[Stillinger-Weber (force field)] zinc telluride (space group I4/m, tetragonal): average volume per atom = 38 A^3/atom; vs experiment: ZnTe (F-43m): volume = 28.22 Å³/atom (diffraction)
[MVS] ZnSe2C2O6F6 (space group R-3, rhombohedral): electron effective mass = 0.98 m_0
[HISS] Al3PtTi2 (space group R-3m, rhombohedral): average volume per atom = 15 A^3/atom
[r²SCAN] Ag2ZnSiTe4 (space group I-42m): average volume per atom = 30 A^3/atom
[HSE] Rb2PdF3Cl (space group Amm2), +6.75% shear strain between [001] and [010]: mean distance to the closest neighbouring atom = 2.281 angstrom, smallest first-neighbour distance of rubidium = 2.850 angstrom, longest Rb bond length in the first coordination shell = 3.039 angstrom
[r²SCAN] zinc-blende BP (space group F-43m), +1% uniaxial strain along [110]: static relative permittivity = 9; vs experiment: unstrained BP (cubic, F-43m): static permittivity = 11 (298 K)
[LDA] Al6NiCo3Ti2 (space group I4mm, tetragonal): mean density of states in a window of roughly ±0.4 eV centred on E_F = 0.651 states/eV per atom
[B3LYP+SOC] WSnCu6Se4S4 (space group Imm2, orthorhombic): ΔH_mix relative to Cu6SnWSe8 (F-43m) and Cu6SnWS8 (F-43m) = 3.173 meV/atom